r2SCAN0 predicts that CsNbB2O6 (Pmn21) (on the r2SCAN structure) has a calculated E$_g$^dir of 6.20 eV.
In the lab, BeSe (F-43m) shows a band gap of 4.0 eV. PBE0 gives zinc-blende BeSe (F$\bar{4}$3m, cubic) (on the r2SCAN structure) a calculated E$_{gap}$ of 4.18 eV.
r2SCAN+rVV10 gives inverse spinel Fe$_2$MgO$_4$ (Imma, orthorhombic) (remark: in the model cell's axes, which needn't be the real crystal's) an elastic constant C$_{11}$ of 304 GPa, an elastic constant C$_{12}$ of 111 GPa, an elastic constant C$_{13}$ of 137 GPa, an elastic constant C$_{33}$ of 273 GPa, an elastic constant C$_{44}$ of 97.9 GPa and an elastic constant C$_{66}$ of 62.7 GPa.
PBE predicts that VNaSi$_2$O$_6$ (C2/c, monoclinic) has an effective isotropic shear modulus μ of 65.9 GPa, an effective isotropic Young modulus Y of 165 GPa, a polycrystalline Poisson's ratio ν of 0.253, an elastic constant C$_{11}$ of 204 GPa, an elastic constant C$_{12}$ of 84.9 GPa and an elastic constant C$_{13}$ of 49.8 GPa.
HSE06+D3 predicts that Ca4LaO(BO3)3 (Cm) has a formation energy from the elements of -3.16 eV atom⁻¹.
r2SCAN predicts that B2 InPd has a cohesive energy of 3.81 eV atom⁻¹.
PBE0 predicts that Dy$_2$Ba$_3$P$_4$S$_{16}$ (Pbcn, orthorhombic) (remark: 4f levels left out) has a calculated E$_g$^dir of 4.19 eV.
Experimentally, Mn3Si (Fm-3m) has a = 5.72 Å (D0_3). HSEsol gives D03 Mn$_3$Si a lattice parameter a of 6.089 Å.
B3LYP predicts that MgCu2-type Pt$_2$Ce has a volume of 20.6 Å3/atom.
r2SCAN+rVV10 gives LaTi2Al20 (Fd-3m) a speed of sound for longitudinal waves of 7.53 km/s, a transverse sound velocity of 4.59 km/s and a characteristic Debye temperature Θ of 586 K.
Experiment gives BaMn2P2 (I4/mmm) a volume of 21.29 Å³/atom (diffraction). BEEF-vdW gives BaMn2P2 (I4/mmm) a volume of 20.8 Å3/atom.
Experiment gives Fe2BaSe3 (Pnma) a volume of 24.50 Å³/atom (5 K, diffraction). BEEF-vdW predicts that Fe$_2$BaSe$_3$ (Pnma, orthorhombic) has a volume of 26.1 Å3/atom.
HSEsol gives hexagonal Mn$_3$Ge (P6$_3$/mmc, hexagonal) a volume of 15.5 Å3/atom.
When SnTl2S3 (C2/m) is measured, the volume is 27.15 Å³/atom (diffraction). B3LYP gives SnTl$_2$S$_3$ (C2/m, monoclinic) a volume of 32.4 Å3/atom.
AM05 predicts that CrP4 (C2/c) has a volume of 14.4 Å3/atom.
MS2 gives cubic CoO (Fm$\bar{3}$m, cubic) a calculated E$_{gap}$ of 0.00 eV.
Experiment gives ZnF2 (P42/mnm) a = 4.703, c = 3.134 Å (rutile). PBEsol gives rutile-type ZnF$_2$ a lattice parameter a of 4.718 Å and a c of 3.128 Å.
optB86b-vdW gives Na5Al3F14 (P4/mnc) a calculated E$_g$^dir of 6.83 eV.
In the lab, AlTa4C3 (P63/mmc) shows a volume of 12.64 Å³/atom (293 K, diffraction). LDA gives AlTa$_4$C$_3$ MAX phase a volume of 12.4 Å3/atom.
In the lab, AgIO3 (Pca21) shows a band gap of 3.4 eV (approximate value). PBE gives AgIO$_3$ (Pca2$_1$, orthorhombic) a calculated E$_g$^dir of 2.30 eV.
In the lab, OsSb2 (Pnnm) shows a formation enthalpy of -22.2 kJ/mol (powder, high-temperature direct synthesis calorimetry). HSE06+D3 gives OsSb$_2$ (Pnnm, orthorhombic) a formation energy from the elements of -0.22 eV atom⁻¹.
Experimentally, In2MgS4 (Fd-3m) has a volume of 21.80 Å³/atom (diffraction). PBE0 predicts that In$_2$MgS$_4$ (Imma, orthorhombic) has a volume of 22.1 Å3/atom.
When RbI (Fm-3m) is measured, the longitudinal speed of sound is 2.245 km/s (298 K), the transverse speed of sound is 1.179 km/s (NaCl structure, polycrystal, derived from elastic constants and density, VRH average) and the Debye temperature is 103 K (from elastic constants). revTPSS gives rock-salt RbI (Fm$\bar{3}$m, cubic) a speed of sound for longitudinal waves of 2.13 km/s, a transverse sound velocity of 1.19 km/s and a characteristic Debye temperature Θ of 101 K.
In the lab, NaF (Fm-3m) shows a longitudinal speed of sound of 5.663 km/s (NaCl structure, polycrystal, derived from elastic constants and density, VRH average), a transverse speed of sound of 3.33 km/s (cubic, single crystal, 298 K) and a Debye temperature of 492 K (from elastic constants at 4.2 K). r2SCAN+D4 gives rock-salt NaF (Fm-3m) a speed of sound for longitudinal waves of 5.97 km/s, a transverse sound velocity of 3.53 km/s and a characteristic Debye temperature Θ of 504 K.